First-principles data

Crystal  Space group  experiment  Theory  Volume [Å³ per atom]
LaNbO4 (lanthanum niobium oxide)  Cmc2_1  LaNbO4 (C2/c): volume = 13.95 Å³/atom (diffraction)  DFT (r2SCAN)  14
ordered ZnSe0.5Te0.5  R3m  -  DFT (r2SCAN)  26
Cs2SrMnBr6 (cesium strontium manganese bromide)  P-3m1  -  DFT-PBEsol  37
Li2ThBr6  P-31m  -  r²SCAN+rVV10+SOC  29